Simulation summary

With SevenNet-l3i5 (machine-learned potential), we obtain for AgNiGaAl [P4mm] a cell volume per atom of 14.7 Å³ per atom.
Calculations on lithium thiogallate (LiGaS2) [I-42d] with HSE (remark: without LO-TO splitting) yield a top zone-centre optical mode of 375 cm⁻¹.
With r²SCAN, we obtain for B3P2Bi [P3m1] a density of 5.828 g/cc, an average nearest-neighbour interatomic distance of 2.026 angstrom, a unit-cell edge length a of 3.432 angstrom, a c of 16.95 angstrom and a mean Bi-site bond distance (CN = 4) of 2.254 angstrom.
With GW (G0W0@r2SCAN), we obtain for InAl3P2Sb2 [Cm] (-1% biaxial strain in the (001) plane) a theoretical E_g^dir of 1.870 eV.
With HSE, we obtain for Ti2IrSi2 [Immm] an electronic density of states near the Fermi level (within about 0.4 eV) of 0.544 states/eV per atom.
With PET-OMAD-S (machine-learned potential), we obtain for Hg2AgAlTe4 [I-42m] a B_0 of 44 GPa.
Calculations on B19 TiAu (under biaxial strain of +1.5% in the (001) plane, other dimensions fixed) with DFT-LDA yield an electronic density of states near the Fermi level (within about 0.2 eV) of 1.258 states/eV per atom, a ⟨v_F⟩ of 2.568 10⁵ m/s, a spin polarisation in the vicinity of the Fermi level of 4.51 % and a largest atomic spin magnetic moment of 0.392 μB. Experiment gives unstrained TiAu (orthorhombic Pmma) an ordered moment of 0.15 μB (for Ti, neutron diffraction).
With GGA-PBEsol, we obtain for MnCdSe2 [R-3m] an electronic density of states near the Fermi level (within about 0.2 eV) of 0.519 states/eV per atom, a ⟨v_F⟩ of 3.994 10⁵ m/s, a spin polarisation in the vicinity of the Fermi level of -26.81 %, an elastic stiffness constant C11 of 65.43 GPa, an elastic stiffness constant C12 of 11.84 GPa and an elastic stiffness constant C13 of 23.69 GPa.
With r²SCAN, we obtain for AuAg [Fd-3m] an electron-phonon coupling constant λ of 0.196 and an electron mean free path λ (300 K) of 30.88 nm.
Calculations on MgCdZnWO6 [R3] with HSE yield a theoretical band gap of 4.24 eV.
With DFT-LDA, we obtain for WNi2 [Immm] (remark: doubtful: it includes the strain energy of another functional's geometry) a formation enthalpy of -0.12 eV atom⁻¹.
With GGA-PBEsol, we obtain for MgCdZnO3 [P3m1] (remark: without LO-TO splitting) a top zone-centre optical mode of 589 cm⁻¹.
Calculations on CeScSi [I4/mmm] with r2SCAN+SOC yield a net magnetization of 0.63 μB per atom.
With HSE, we obtain for LaTaNbCu2 [I-4m2] a formation enthalpy of 0.26 eV atom⁻¹.
Calculations on CrAlS3 [Cmc2_1] (in the unit cell of CrAlSe3) with PBEsol0 yield a theoretical band gap of 2.52 eV.
With DFT-LDA, we obtain for Nb5Mn [Cmmm] an electronic density of states near the Fermi level (within about 0.2 eV) of 0.987 states/eV per atom.
With GGA-PBEsol, we obtain for CdPb2S3 [Immm] ((001) in-plane biaxial strain of +0.8%) (remark: without LO-TO splitting) a top zone-centre optical mode of 233 cm⁻¹.
Calculations on Mg6AgSn [P4/mmm] (in the unit cell of Mg6InSn) with r²SCAN yield an electronic density of states near the Fermi level (within about 0.2 eV) of 0.330 states/eV per atom.
Calculations on Ga5NSb4 [Cm] with HSE (remark: doubtful: it includes the strain energy of another functional's geometry) yield a formation enthalpy of -0.09 eV atom⁻¹.
With GGA-PBEsol, we obtain for GaSbSSe3 [P1] a formation enthalpy of -0.22 eV atom⁻¹.
With PET-OMAD-S (machine-learned potential), we obtain for Ca4La4IrRu [I4/mmm] a cell volume per atom of 35.2 Å³ per atom.
With SG4, we obtain for Ba6MgZnSe8 [R32] a hole effective mass (harmonic mean over directions) of 0.527 m_0, a G_H of 20.64 GPa, an aggregate Young's modulus Y (VRH) of 52.42 GPa, an elastic stiffness constant C11 of 74.28 GPa and an elastic stiffness constant C12 of 25.11 GPa.
Calculations on Rb2NaLiBr4 [P4mm] with GGA-PBEsol yield a relative permittivity ε_r (electronic contribution, averaged over directions) of 2.721, a direction-averaged n(0) of 1.649 and an optical anisotropy Δn (n_e − n_o) of -0.022.
Calculations on SnZr2Se3Te3 [Cm] with BEEF-vdW yield a theoretical band gap of 0.00 eV.